Computed values

| Crystal | Space group | System | Theory | Remark | Result | experimental value |
|---|---|---|---|---|---|---|
| WMo₃Se₈ | #44 | (010) biaxial strain, ε = -0.8% | PBE+D3(BJ) | - | longest distance from W to its first shell of neighbours 2.530 Å; strain normal to the (010) plane 0.334 % | - |
| Cd₂SSe | #123 | - | revPBE | - | calculated band gap 0.0 eV | - |
| CaCdSn2 | P4/mmm | - | LAK | - | density of states within about 0.2 eV of the Fermi level 0.425 states/eV per atom | - |
| wurtzite AlN | - | -0.5% strain applied along the [0001] axis | GGA-PBEsol | - | hole mass (harmonic mean over directions) 0.655 m_e; energy relative to the unstrained cell 0.266 meV/atom; uniaxial stress, positive in tension -1.538 GPa | - |
| BN | #187 | - | r2SCAN+rVV10 | - | lattice constant a 2.502 Å; lattice constant c 6.450 Å; density 2.357 g/cm³; mean distance to the nearest neighbour 1.445 Å; shortest distance from N to its first shell of neighbours 1.445 Å; longest distance from N to its first shell of neighbours 1.445 Å | a = 2.504, c = 6.674 Å (α-BN, graphite type); BN (phase not stated): density = 2.2 g/cm³ (vapour-deposited, anisotropic) |
| Pt₃Zn₂Al | #123 | lattice fixed to that of Ni₃Zn₂Al | PW91 | doubtful: the k-mesh, or the interpolation on it, may be too coarse | density of states within about 0.2 eV of the Fermi level 0.248 states/eV per atom | - |
| HfVS₄ | - | ultrathin sheet, +4% in-plane biaxial strain | GGA-PBEsol | - | calculated band gap 0.0 eV | - |
| α-Sn | #227 | - | GGA-PBE | doubtful | density of states within about 0.2 eV of the Fermi level 0.055 states/eV per atom | - |
| Pb₄SSeTe₂ | #10 | +1.8% shear, axes [100] and [010] | GFN1-xTB (tight binding) | - | energy relative to the unstrained cell 1.716 meV/atom; shear stress 1.126 GPa | - |
| Pb₄SnS₂Te₃ | #12 | (001) biaxial strain, ε = +1% | HSE06 | - | calculated band gap 0.4 eV | - |
| rutile HfO2 | P42/mnm | +1.5% biaxial strain in the (001) plane | GGA-PBE | without LO-TO splitting | highest zone-center phonon frequency 744 cm-1 | unstrained HfO2 (monoclinic, P21/c): highest zone-centre phonon = 774 cm⁻¹ (highest Raman-active mode, Raman spectroscopy) |
| Co₄B₃ | #15 | -0.5% strain applied along the [001] axis | GGA-PBE | - | lattice constant a 6.304 Å; lattice constant b 4.912 Å; lattice constant c 7.609 Å; density 7.695 g/cm³; mean distance to the nearest neighbour 1.961 Å; shortest distance from Co to its first shell of neighbours 1.991 Å | - |
| Ni | #194 | moments aligned ferromagnetically | GGA-PBEsol | - | density of states at the Fermi level 1.793 states/eV per atom; mean Fermi velocity 2.124 10⁵ m/s; spin polarisation near the Fermi level -81.47 %; largest spin moment on one atom 0.695 μB | Ni (Fm-3m): ordered moment = 0.6 μB (for Ni, reduced to saturation at 0 K) |
| wurtzite MgTe | - | (0001) biaxial strain, ε = -1% | r²SCAN | - | volume 33 Å³/atom | unstrained MgTe (P63mc): volume = 33.00 Å³/atom (diffraction) |
| La₂Sb | #139 | (001) biaxial strain, ε = +1% | PET-OMat-S (machine-learned potential) | - | volume 33 Å³/atom | unstrained La2Sb (I4/mmm): volume = 32.32 Å³/atom (diffraction) |
| Y₂Ga₂AlInN₆ | #1 | ordered P1 structure with 50% unlike-atom pairs | HSE06+D3(BJ)-ATM | doubtful: it includes the strain energy of another functional's geometry | energy relative to the P1 order with 71% unlike pairs -4.556 meV/atom | - |
| PdCoB2 | Pmn21 | on the lattice of FeCoB2 | GGA-PBE | - | density of states within about 0.2 eV of the Fermi level 0.554 states/eV per atom | - |
| Nd3CoGaS7 | P63 | - | GGA-PBE | - | lattice constant a 9.825 Å; lattice constant c 6.245 Å | a = 9.82 Å (powder XRD) |
| LaLuSe₃ | #11 | - | GGA-PBE | - | calculated band gap 1.5 eV | - |
| Ag₂CuO₃ | #15 | - | MACE-MPA-0 (machine-learned potential) | without LO-TO splitting | highest zone-center phonon frequency 473 cm-1 | - |
| Al2S3 | Cc | -4.5% biaxial strain in the (001) plane | MACE-MPA-0+D3(BJ) (machine-learned potential) | - | volume 20 Å³/atom | - |
| Sc₂GaN₃ | #164 | lattice fixed to that of Sc₂InN₃ | GGA-PBE | - | mean electronic relative permittivity 9.959 | - |
| rock-salt ZrC | Fm-3m | at 5 GPa | GGA-PBEsol | - | lattice constant a 4.640 Å; density 6.863 g/cm³; mean distance to the nearest neighbour 2.320 Å; shortest distance from C to its first shell of neighbours 2.320 Å; longest distance from C to its first shell of neighbours 2.320 Å; change in volume -2.011 % | ZrC (Fm-3m) at ambient pressure: a = 4.694 Å, density = 6730 kg/m³, or 6.73 g/cm³ |
| Rb₃NbO₈ | #121 | - | GGA-PBE | without LO-TO splitting | highest zone-center phonon frequency 882 cm-1 | highest zone-centre phonon = 838 cm⁻¹ (powder, Raman) |
| W₄CoNi | #166 | - | GGA-PBEsol | - | lattice constant a 4.213 Å; lattice constant c 18.11 Å; density 15.27 g/cm³; mean distance to the nearest neighbour 2.392 Å; shortest distance from W to its first shell of neighbours 2.380 Å; longest distance from W to its first shell of neighbours 3.006 Å | - |
| PbIrPAs | #156 | (0001) biaxial strain, ε = +2% | GGA-PBEsol | - | density of states within about 0.2 eV of the Fermi level 0.473 states/eV per atom; mean Fermi velocity 5.840 10⁵ m/s; energy relative to the unstrained cell 8.675 meV/atom; mean in-plane stress, positive in tension 2.749 GPa | - |
| rock-salt BaS | Fm-3m | - | GW (G₀W₀@LDA) | - | calculated band gap 3.5 eV | band gap = 3.8 eV (rock salt, indirect) |
| Ti₄PdPt₃Sn₄ | #215 | - | HSE06 | - | calculated smallest direct gap 1.090 eV | - |
| Ti₄CoNi₃Si₄ | #6 | (001) biaxial strain, ε = -1% | SCAN | - | calculated band gap 0.0 eV | - |
| 3C-SiC | #216 | - | SCAN | - | calculated smallest direct gap 5.051 eV | smallest direct gap = 6.0 eV (cubic, 300 K) |
| FeTaS₄ | #187 | +4.5% biaxial strain parallel to (0001), zero out-of-plane strain | rev-vdW-DF2 | - | density of states within about 0.2 eV of the Fermi level 0.725 states/eV per atom; spin polarisation near the Fermi level -21.64 %; largest spin moment on one atom 1.702 μB; energy relative to the unstrained cell 43.57 meV/atom; mean in-plane stress, positive in tension 7.925 GPa | - |
| As₃SbSe₃Te₃ | #8 | - | GGA-PBE | - | calculated band gap 0.0 eV | - |